Simulation summary

Pb3CdSeTe3 [No. 47], -3.6% uniaxial deformation along [010] by DFT (LDA) => volume 28.5 Å³/atom
silver scandium niobium oxide (AgScNb2O7) [No. 119], 2.5 GPa by HSE06+D3(BJ)-ATM => theoretical bandgap 1.86 eV
intermetallic NiFe2 [No. 225] by SevenNet-0 (machine-learned potential) (remark: without LO-TO splitting) => highest optical phonon frequency at Γ 242 cm⁻¹
NaNO3 [No. 160] by HSE06@PBE => theoretical lowest direct band-gap energy E_dir 4.677 eV
tetragonal BaTiO3 [P4mm] by GW (G₀W₀@LDA) => theoretical bandgap 3.41 eV [experiment: band gap = 3.2 eV]
strontium mercury chromium sulfide (Sr2HgCrS4) [No. 123], sheared by +4.5% between the [001] and [100] axes by DFT-PBEsol => net magnetization 0.00 μ_B/atom
SiSn [P63/mmc] by DFT-PBEsol => B_0 70 GPa
cubic perovskite CaTiO3 by DFT-r2SCAN => electron effective mass 0.58 m0
Al6PAs5 [P3m1] by DFT (LDA) => ΔH_f -0.49 eV atom⁻¹
CdZnIn4O8 [F-43m] by DFT-PBE => B_0 129 GPa
lithium niobium oxide (Li8NbO6) [No. 148] by PET-OMat-S (machine-learned potential) (remark: without LO-TO splitting) => highest optical phonon frequency at Γ 669 cm⁻¹
scandium gallium nitride (ScGa5N6) [No. 156] by PET-MAD-S 1.6 (machine-learned potential) => lowest zone-centre optic mode frequency (negative when imaginary) 60.26 cm⁻¹